[PBE+D3(BJ)] NbSSe in P-3m1, P-3m1 order with 15% unlike pairs: theoretical bandgap energy = 0.00 eV
[GGA-PBEsol] NaLaZr2O6 in I-42m, No. 121: theoretical density = 5.490 g/cm3, ⟨d_NN⟩ = 2.170 Å, unit-cell parameter a = 5.661 Å, lattice parameter c = 8.310 Å, mean Zr-site bond distance (CN = 6) = 2.078 Å
[LDA] SnZnS2 in P-6m2, No. 187 (remark: doubtful: the gap is so narrow that the bands may be inverted): CBM effective mass = 0.54 m_0
[rev-vdW-DF2] TaPF in P3m1, No. 156: atomic volume = 16.7 Å³ per atom
[GGA-PBE] Sc5Nb in Pmm2, No. 25 (remark: doubtful: it includes the strain energy of another functional's geometry): enthalpy of formation = 0.09 eV per atom
[r2SCAN+rVV10] GeSi2O6 in C222: theoretical E_g^dir = 5.412 eV
[optB88-vdW] Nb5As6 in P63/mcm, No. 193: DOS within ~0.4 eV of E_F = 0.615 states/eV per atom
[GFN1-xTB (tight binding)] GeSi3 in P-6m2, No. 187, +1.5% biaxial strain in the (11-20) plane, other dimensions held: theoretical bandgap energy = 0.27 eV
[GGA-PBE] Hf2Si (dihafnium silicide) in I4/mcm, No. 140: DOS within ~0.2 eV of E_F = 0.415 states/eV per atom
[PBE+D3(BJ)] Si2N2O (disilicon dinitride oxide) in Cmc21, No. 36, -1.5% biaxial strain in the (010) plane: strain energy per atom = 4.859 meV per atom, average of the two in-plane principal stresses (tension taken as positive) = -4.573 GPa
[GGA-PBE] Pt3Cu in Pmmm, No. 47, at 2.5 GPa: unit-cell parameter a = 2.756 Å, b = 3.897 Å, lattice parameter c = 5.468 Å, theoretical density = 18.34 g/cm3, ⟨d_NN⟩ = 2.701 Å, distance from copper to the closest atom in its first coordination shell = 2.734 Å
[MACE-MPA-0 (machine-learned potential)] AuNiZn2 in Fm-3m, No. 225 (remark: without LO-TO splitting): maximum zone-center phonon frequency (no LO-TO splitting) = 166 cm⁻¹
[MACE-MPA-0 (machine-learned potential)] Ni3Fe in C2/m, +1% biaxial strain in the (001) plane: atomic volume = 11.3 Å³ per atom; vs measured: unstrained Ni3Fe (Pm-3m): volume = 11.14 Å³/atom (diffraction)
[r²SCAN] Ge7SSe3Te3 in Cm, No. 8: theoretical density = 5.481 g/cm3, ⟨d_NN⟩ = 2.588 Å, unit-cell parameter a = 13.68 Å, b = 5.822 Å, lattice parameter c = 9.028 Å, angle between the a and c axes of the conventional cell = 102.1 °
[GGA-PBE] TiMo in Cmmm, No. 65: atomic volume = 15.9 Å³ per atom
[GGA-PBE] Zn6S5Se in P3m1, -3% biaxial strain in the (0001) plane, other dimensions held: CBM effective mass = 0.18 m_0
[GGA-PBEsol] Ba2SrSn3O9 in P4/mmm, No. 123, -1.5% biaxial strain in the (001) plane: out-of-plane strain normal to (001) = 0.904 %
[GGA-PBEsol] WSiC2 in P63mc, No. 186: enthalpy of formation = 0.33 eV per atom
[PET-OMat-S (machine-learned potential)] HgPbSTe in R3m, No. 160: atomic volume = 35.8 Å³ per atom
[GGA-PBE] Mg2AlNbS6 in R3, No. 146: CBM effective mass = 0.76 m_0
[GGA-PBEsol] IrCo3GeSi3 in R3, No. 146, at 3 GPa: change in cell volume = -1.224 %
[GGA-PBE] Sr3Mg3N4 in P2/m, No. 10, on the lattice of Ca3Mg3N4: shear modulus (VRH average) = 29.75 GPa, VRH-averaged elastic modulus E = 82.01 GPa, isotropic Poisson ratio (VRH) = 0.378, isotropic aggregate V_P = 6.141 km s⁻¹, transverse wave speed c_T in a polycrystalline solid = 2.719 km s⁻¹, θ_D^el = 361.3 K
[r²SCAN] Pb4Zr2Sb2O13 in Imm2, No. 44, -3.6% uniaxial strain along [100], other dimensions held: ⟨d_NN⟩ = 2.066 Å, distance from oxygen to the closest atom in its first coordination shell = 1.953 Å, d_max from O to its first coordination shell = 2.314 Å
[GGA-PBE] ZrTi3Si4 in Pmm2: enthalpy of formation = -0.52 eV per atom
[GGA-PBEsol] NiAl4 in I4/mmm: DOS within ~0.2 eV of E_F = 0.346 states/eV per atom, free-carrier plasma energy averaged over all directions = 8.011 eV, ab-plane unscreened plasma frequency = 8.653 eV, c-axis unscreened plasma energy = 6.542 eV, ⟨ρλ⟩ (orientational average) = 8.135 10⁻¹⁶ Ω m², product of resistivity and electron mean free path in the ab plane = 7.141 10⁻¹⁶ Ω m²
[GGA-PBEsol] GeSi2N4 in Pm, No. 6, at 4.5 GPa: hole effective mass m_h* harmonically averaged over directions = 1.145 m_0
[HSEsol] ScTeCl, sheet: theoretical bandgap energy = 1.60 eV
[PET-MAD-S 1.6 (machine-learned potential)] Cs3ClBr2 in P-6m2, No. 187: lowest q = 0 optical phonon frequency ν_opt (minus sign if imaginary) = 33.60 cm⁻¹
[r²SCAN] Sr2ZrTaO6 in P4/mmm, No. 123: enthalpy of formation = -3.36 eV per atom
[GGA-PBE] InAlO3 in R32, No. 155, -3.6% biaxial strain in the (10-10) plane, other dimensions held: theoretical bandgap energy = 2.81 eV
[MACE-MPA-0 (machine-learned potential)] HfMo in P-6m2, No. 187 (remark: doubtful: it relaxed to a cell whose proportions differ from the given one's by over 8%): atomic volume = 18.6 Å³ per atom
[GGA-PBEsol] ScAlO3 (scandium aluminate) in R32, No. 155, at 8 GPa (remark: doubtful): CBM effective mass = 1.80 m_0